First-principles data

Within LDA, C4H2N4S4 (C2/c) (at 6 GPa) (remark: doubtful) is found to have an average electron effective mass of 1.59 m0.
Experimentally, FeBr3 (R-3) has an ordered moment of 4.9 μB (single crystal, for Fe, 4.8 K, single-crystal neutron diffraction). Within r²SCAN+rVV10, FeBr3 (R-3) (remark: not the ground state) is found to have a largest atomic spin magnetic moment of 3.974 Bohr magnetons.
Zr2AlC MAX phase (P6_3/mmc) was studied in WC (remark: doubtful: it includes the strain energy of another functional's geometry), where its formation energy from the elements equals -0.7 eV per atom.
Within r2SCAN, Pu2Co (P-62m) ((0001) in-plane biaxial strain of +3.6%) (remark: doubtful: it relaxed to a cell whose proportions differ from the given one's by over 8%) is found to have a volume of 22 Å³ per atom.
Ga2Bi2S5 (P-3m1) (on the lattice of Ga2Bi2Se5) was studied in HSE06 (remark: doubtful), where its theoretical bandgap equals 0.3 eV.
Within LDA, TiNi2Al5 (P2/m) is found to have an electronic DOS in a window of about ±0.2 eV centered on the Fermi energy of 0.597 states/eV per atom.
Sn7S5Se2 (C2/m) (constrained to the Cd7S5Se2 lattice) was studied in LDA, where its electronic DOS in a window of about ±0.4 eV centered on the Fermi energy equals 0.114 states/eV per atom.
In the lab, Ar (solid, Fm-3m) shows an electron mass of 0.5 m_e (from Wannier series of Xe impurity, impurity exciton spectra). bcc Ar (Im-3m) was studied in LDA (VWN), where its average electron effective mass equals 0.61 m0.
Ti3S3SeTe2 (Cm) was studied in rev-vdW-DF2, where its formation energy from the elements equals -1.1 eV per atom.
CdZn5Se4Te2 (P31m) ((0001) in-plane biaxial strain of +0.8%) was studied in HSE06, where its volume equals 26 Å³ per atom.
Zr2AuAl (I4/mmm) was studied in HSE06, where its electronic DOS in a window of about ±0.2 eV centered on the Fermi energy equals 0.695 states/eV per atom and its ⟨v_F⟩ equals 5.627 10⁵ m/s.
CoAg (R-3m) (spins ferromagnetic) was studied in mBEEF, where its electronic DOS in a window of about ±0.4 eV centered on the Fermi energy equals 0.613 states/eV per atom, its spin polarization near the Fermi level equals -58.80 % and its largest atomic spin magnetic moment equals 1.978 Bohr magnetons.
ZnB2SiO6 (R-3) was studied in PBEsol, where its average electron effective mass equals 0.69 m0.
Within r2SCAN, Au3AgIn3Sb2 (I-4m2) is found to have an a-axis length of 4.723 Å, a cell parameter along the c axis of 19.42 Å, a volumetric mass density of 9.864 g/cm³, a mean nearest-neighbour distance of 2.818 Å, a shortest Sb–X distance (X in the first shell) of 2.842 Å and a first-shell Sb bond distance (max.) of 3.377 Å.
Within rev-vdW-DF2, WMoSSe3 (C2/m) is found to have an orientationally averaged effective hole mass (harmonic average) of 1.000 m0.
Within PBEsol, Sc3InAlN5 (R3m) is found to have a theoretical smallest valence-to-conduction band gap at the same k-point of 1.572 eV.
As measured, unstrained In2O3 (cubic, Ia-3) has a band gap of 2.8 eV. Within LDA, corundum-type indium oxide (R-3c) (shear strain of +4.5% between the [1-100] and [11-20] directions) is found to have a theoretical smallest valence-to-conduction band gap at the same k-point of 1.092 eV.
Within rVV10, WPtS3Se (P3m1) is found to have a softest optical mode frequency at q = 0 (negative if unstable) of 28.16 cm^-1.
Within HSE06, AgSn2InTe4 (P2/m) ((100) in-plane biaxial strain of +1.5%) is found to have an electronic DOS in a window of about ±0.2 eV centered on the Fermi energy of 0.314 states/eV per atom.
Experiment gives unstrained V3Al (A15, Pm-3n) a band gap of 0 eV (a metal, no gap). V3Al (Pm-3n) (+1.5% biaxial strain in the (001) plane, other dimensions held) was studied in BEEF-vdW, where its theoretical bandgap equals 0.0 eV.
Within SCAN+rVV10, Pt6InSb (P4/mmm) (remark: doubtful: it includes the strain energy of another functional's geometry) is found to have a formation energy from the elements of -0.3 eV per atom.
Within rVV10, C17H22B10 (P-1) (at 2 GPa) (remark: doubtful: the cell isn't fully relaxed) is found to have an average electron effective mass of 3.45 m0.
Within r²SCAN+rVV10, TiTaRe3 (Fmm2) (at 5 GPa) is found to have an electronic DOS in a window of about ±0.2 eV centered on the Fermi energy of 0.548 states/eV per atom.
Within SG4, CdBiAsO5 (P-1) ((001) in-plane biaxial strain of +3%) is found to have a theoretical bandgap of 3.1 eV.
Sr3RuFe2O9 (P-3m1) was studied in r2SCAN, where its electronic DOS in a window of about ±0.4 eV centered on the Fermi energy equals 0.187 states/eV per atom, its spin polarization near the Fermi level equals 9.66 % and its largest atomic spin magnetic moment equals 3.589 Bohr magnetons.
Within r2SCAN, SrVF6 (R-3m) (NSP calculation) (remark: doubtful: it includes the strain energy of another functional's geometry) is found to have an energy relative to the ferromagnetically initialized configuration of 653.4 meV per V atom.
Within r2SCAN, SrCdYTaO6 (F-43m) (on the lattice of SrMgYTaO6) (remark: doubtful) is found to have an orientationally averaged effective hole mass (harmonic average) of 0.571 m0.
As measured, TiAl2 (HfGa2 type, I41/amd) at ambient pressure has a = 3.976, c = 24.36 Å. As measured, TiAl2 (I41/amd) at ambient pressure has a density of 3.512 g/cm³ (X-ray density). TiAl2 (I4_1/amd) (at 10 GPa) was studied in r2SCAN, where its a-axis length equals 3.852 Å, its cell parameter along the c axis equals 23.59 Å, its volumetric mass density equals 3.866 g/cm³, its mean nearest-neighbour distance equals 2.666 Å, its shortest Ti–X distance (X in the first shell) equals 2.666 Å and its first-shell Ti bond distance (max.) equals 2.929 Å.
SnGe5SeTe5 (Cm) ([001] axis strained uniaxially by -1.5%) was studied in PET-OMat-S (machine-learned potential), where its strain energy equals 0.889 meV/atom and its uniaxial stress (tension positive) equals -0.635 GPa.
Cu2HgTiS4 (I-42m) ([100] axis strained uniaxially by +2.25%) was studied in PBEsol, where its strain energy equals 1.028 meV/atom and its uniaxial stress (tension positive) equals 0.793 GPa.
NbAl5 (R32) was studied in r2SCAN, where its electronic DOS in a window of about ±0.2 eV centered on the Fermi energy equals 0.226 states/eV per atom.
AgCuAl3 (Imm2) was studied in PBEsol, where its volume equals 15 Å³ per atom.